NiCl2, sheet by LDA → lowest optical phonon at the zone centre (negative if imaginary) 183.0 cm⁻¹
Co11Pd3 (space group P3m1), +2.4% biaxial strain in the (0001) plane by EAM (force field) → volume 12 Å³/atom
PtCoTe2 (space group R-3m) by PBE → density of states within about 0.2 eV of the Fermi level 0.753 states/eV per atom, mean Fermi velocity 3.043 10⁵ m/s, Drude plasma energy (mean over directions) 3.411 eV, Drude plasma energy (in the basal plane) 3.835 eV, resistivity times mean free path, ρλ (mean over directions) 15.46 10⁻¹⁶ Ω m², resistivity times mean free path, ρλ (in the basal plane) 12.85 10⁻¹⁶ Ω m²
Ba3Mg2Bi3 (space group P-4m2), pressure: 3 GPa by PBE → lattice constant a 4.847 Å, lattice constant c 12.04 Å, density 6.382 g/cm³, mean distance to the nearest neighbour 3.408 Å, shortest distance from Ba to its first shell of neighbours 3.304 Å, longest distance from Ba to its first shell of neighbours 3.615 Å
W4Hf3Si5 (space group Cm) by PET-MAD-S 1.6 (machine-learned potential) → shear modulus (Hill average) 67.20 GPa, Young's modulus (Hill average) 177.2 GPa
chalcopyrite CuInSe2 (space group I-42d) by PBEsol → volume 24 Å³/atom [measured: volume = 24.30 Å³/atom (293 K, diffraction)]
chalcopyrite AgGaS2 (space group I-42d) by PET-MAD-S 1.6 (machine-learned potential) → elastic constant C44 25.35 GPa, Poisson's ratio (Hill average) 0.356, longitudinal speed of sound in a polycrystal 4.360 km/s, transverse speed of sound in a polycrystal 2.061 km/s, elastic Debye temperature 248.1 K [measured: C44 = 24.1 GPa (chalcopyrite, Brillouin scattering), Poisson's ratio = 0.37, Debye temperature = 255 K]
K2MnF6 (space group Fm-3m), at the lattice parameters of Rb2MnF6 by r2SCAN → largest spin moment on one atom 2.790 μB
ZrNb2N3 (space group I4/mmm) by MACE-MPA-0 (machine-learned potential) → volume 12 Å³/atom
WSeTe (space group P-6m2) by r2SCAN (remark: doubtful: it includes the strain energy of another functional's geometry) → formation energy -0.3 eV/atom
Sc2Pb2CP2 (space group P-6m2) by PET-OMAD-S (machine-learned potential) (remark: without LO-TO splitting) → highest zone-center phonon 440 cm-1
MgZnO2 (space group R3m), +1.2% biaxial strain in the (0001) plane by PET-OMAD-S (machine-learned potential) → volume 12 Å³/atom